DFT results

According to HSE06, InGaAl2Sb2As2 [Cm] (+2.4% uniaxial strain parallel to [010]) has a theoretical bandgap of 1.0 eV.
According to HSE06, Mg3NCl2I [Pm] has a theoretical bandgap of 3.3 eV.
According to HISS, the potassium silver carbide KAgC2 [P4/mmm] ((110)-plane biaxial strain: -1.5%) has a theoretical bandgap of 3.7 eV.
When ZnO (P63mc) is measured, the band gap is 3.34 eV. At the GW (G0W0 from LDA) level, rock salt ZnO shows a theoretical bandgap of 2.6 eV.
At the LDA level, the Nb-Ni-Rh-Al compound NbNiRhAl3 [I4/mmm] shows a theoretical bandgap of 0.0 eV.
At the HSE06 level, Nb4B2SnSb [P-6m2] shows a theoretical bandgap of 0.0 eV.
In the lab, CaSnO3 (Pnma) shows a band gap of 4.6 eV (powder, diffuse reflectance). At the HSE06 level, the calcium tin oxide CaSnO3 [Imma] shows a theoretical bandgap of 4.0 eV.
According to HSE06, Sc2SbAs [R-3m] has a theoretical bandgap of 0.0 eV.
At the r2SCAN+SOC level, the Ba-Zr-Cu compound BaZrCu [P4/nmm] shows a theoretical bandgap of 0.0 eV.
According to HSE06, the gold tantalum oxide AuTaO3 [R-3c] (keeping the AgTaO3 lattice) has a theoretical bandgap of 2.1 eV.
According to LAK, the Sc-Nb-Zn compound ScNb2Zn6 [P6/mmm] has a theoretical bandgap of 0.0 eV.
At the AM05 level, Ti7AlN2 [Fm-3m] shows a theoretical bandgap of 0.0 eV.
According to HSEsol, Ga7AlN5As3 [P3m1] (-4.5% biaxial strain in (0001), no Poisson relaxation) has a theoretical bandgap of 0.0 eV.
At the optPBE-vdW level, the barium strontium oxide Ba3SrO4 [Cmmm] shows a theoretical bandgap of 2.2 eV.
At the DSH level, the scandium indium nitride ScInN2 [R-3m] shows a theoretical bandgap of 3.2 eV.
Experiment gives TaNi2Al (Fm-3m) a band gap of 0 eV (Heusler, a metal, no gap). At the PBEsol level, L21 TaNi2Al shows a theoretical bandgap of 0.0 eV.
At the LDA level, C3BrN [P21/m] (remark: doubtful: it relaxed to a cell whose proportions differ from the given one's by over 8%) shows a theoretical bandgap of 3.1 eV.
According to HSE12, the iron tantalum telluride FeTaTe3 [P21/m] has a theoretical bandgap of 0.0 eV.
At the WC level, the copper iridium sulfide CuIrS2 [R-3m] shows a theoretical bandgap of 0.8 eV.
In the lab, In0.75Ga0.25P (P63mc) shows a band gap of 1.6 eV (nanostructure, 10 K, photoluminescence assigned to band-to-band emission). At the HSE06 level, the gallium indium phosphide GaIn3P4 [Pmn21] shows a theoretical bandgap of 1.7 eV.
At the WC level, Zn4STe3 [Cm] shows a theoretical bandgap of 0.7 eV.
According to evGW0@r2SCAN, the calcium tin telluride CaSnTe2 [R-3m] has a theoretical bandgap of 1.6 eV.
According to TASK, In2PBi [I-42d] has a theoretical bandgap of 0.0 eV.
According to SCAN0, wurtz-stannite Cu2CdSiSe4 ([100], [001] shear strain component = +2.25%) has a theoretical bandgap of 2.4 eV.
According to PBEsol, LaYSbO2 [I4mm] has a theoretical bandgap of 0.0 eV.
At the PBE0 level, the K-Au-Bi compound K2AuBi [Cmcm] shows a theoretical bandgap of 1.9 eV.
According to HSE06, the Ta-In compound Ta3In [P4/mmm] ((100)-plane biaxial strain: -2.4%) has a theoretical bandgap of 0.0 eV.
According to WC, the strontium aluminum sulfide SrAl2S4 [I422] has a theoretical bandgap of 3.8 eV.
At the HISS level, the cesium sodium cadmium oxide CsNaCdO2 [C2/m] shows a theoretical bandgap of 3.2 eV.
At the AM05 level, HgZn4Se4Te [Imm2] shows a theoretical bandgap of 0.4 eV.
At the r2SCAN+D3(BJ) level, HfTi2GeO8 [Cmm2] shows a theoretical bandgap of 2.1 eV.
According to DSH, Cs2K2ZnBiP [R3m] has a theoretical bandgap of 1.6 eV.